Simulation summary

At the DFT-PBEsol level, Ca4HfZr3Te12 in P-1, No. 2 shows a heat of formation of -1.09 eV per atom. According to DFT (LDA), Ba2ZrTiO6 in P4/mmm, No. 123 (remark: doubtful: it includes the strain energy of another functional's geometry) has a heat of formation of -3.57 eV per atom. At the optB88-vdW level, a neutral N vacancy in MoN in P63/mmc (under -0.8% of biaxial strain in the (0001) plane, 32-atom cell, Mo-rich) (remark: doubtful: it includes the strain energy of another functional's geometry) shows an E_f of 0.34 eV. According to PBE+D3(BJ), a two-dimensional structure of InSb3Te6 in Cm, No. 8 (2 monolayers) has a calculated Eg of 0.19 eV. According to DFT-PBE, KNa3 in Fm-3m has a density ρ of 1.009 g/cm^3, an average nearest-neighbor distance of 3.866 Å, a unit-cell parameter a of 8.928 Å, an avg. distance from Na to its 8 NNs of 3.866 Å and an avg. distance from K to its 8 NNs of 3.866 Å. At the DFT-PBE level, a (110) slab of Ta (approximately 14 Å thick, with W on the outermost Ta sites) shows a work function Φ of 4.71 eV. According to DFT-HSE06, a two-dimensional structure of tetradymite-type Sb2SeTe2 (thickness 1 layer) has a calculated minimum direct energy gap of 1.257 eV. In the lab, bulk Sb2SeTe2 (R-3m) shows a band gap of 0.34 eV (296 K, optical transmission). At the DFT-PBEsol level, a (11-20)-oriented surface of ilmenite LiNbO3 (film thickness 7.8 Å) shows an average nearest-neighbor distance of 1.890 Å, a z_max − z_min of the slab's atomic positions of 8.205 Å and a smallest interatomic separation of 1.778 Å. According to DFT-PBEsol, a (001)-oriented surface of Ru2Rh in Cmcm, No. 63 (film thickness 6.4 Å) has a surface energy of 2.85 J/m². According to PBEsol0, the (010) surface of YSc2In2N5 in Imm2 (4.6 Å film) has an E_vac − E_CBM of 2.19 eV. According to PBE+D2, a (10-10)-oriented surface of anti-NiAs-type NbN (film thickness 10.3 Å) has a D(E) averaged from about 0.2 eV below to about 0.2 eV above EF of 0.482 states/eV per atom. At the DFT-PBEsol level, a (100)-oriented surface of AgCuAl in C2/m, No. 12 (film thickness 19.7 Å) shows a surface energy of 1.25 J/m². According to DFT-PBE, Ga replacing C (GaC) in CaCdC2O6 in R-3, No. 148 (substitution level 1/8) has a calculated width of the largest electronic gap close to EF of 3.500 eV and a calculated electronic gap between occupied and empty levels of 0.000 eV. At the DFT-PBEsol level, ScIn3O6 in R3 shows a unit-cell parameter a of 5.464 Å and a unit-cell parameter c of 14.50 Å. At the DFT (LDA) level, a neutral Sb vacancy (VSb) in GeBiSbTe4 in R3m, No. 160 (28-atom host supercell) shows a calculated width of the largest electronic gap close to EF of 0.256 eV and a calculated electronic gap between occupied and empty levels of 0.000 eV. In experiments on undoped GeBiSbTe4 (trigonal, R-3m), the band gap is 0.2 eV. At the optB88-vdW level, Ga6PSb5 in P1, No. 1 shows a calculated electronic gap between occupied and empty levels of 0.029 eV. At the DFT-PBE level, vanadium replacing Ti in TiSi2TaC4 in P3m1, No. 156 (substitution level 1/4) (remark: doubtful: the average over energy may be far from the value at the Fermi level itself, and can even change the other way) shows a D(E) averaged from about 0.4 eV below to about 0.4 eV above EF of 0.276 states/eV per atom. At the PBE0@PBE level, a (010)-oriented surface of ordered Ga0.5Al0.5As in Pmc21, No. 26 (film thickness 20.8 Å) shows an E_vac − E_VBM of 5.81 eV. According to WC, TaAl4 in C2/m, No. 12 has a D(E) averaged from about 0.4 eV below to about 0.4 eV above EF of 0.509 states/eV per atom. According to DFT-r2SCAN, IrNiCuAl3 in P4mm has a calculated Eg of 0.00 eV. According to r²SCAN+D3(BJ), a (11-20)-oriented surface of InAlPSb in R3m, No. 160 (film thickness 4.3 Å) has an E_vac − E_CBM of 3.59 eV. At the DFT-PBE level, ordered Mg0.5Zn0.5O in P4/mmm, No. 123 shows a mean atomic volume of 9.9 A^3/atom. At the DFT (LDA) level, a (10-10)-oriented surface of wurtzite ZnSe in P63mc, No. 186 (film thickness 14.0 Å) shows an E_vac − E_VBM of 5.88 eV. In the lab, ZnSe (F-43m) shows an ionisation energy of 6.76 eV. At the DFT-PBEsol level, Cu replacing Pt (CuPt) in Cs2PtC2 in P-3m1, No. 164 (substitution level 1/6) shows an energy of substitution of 1.68 eV.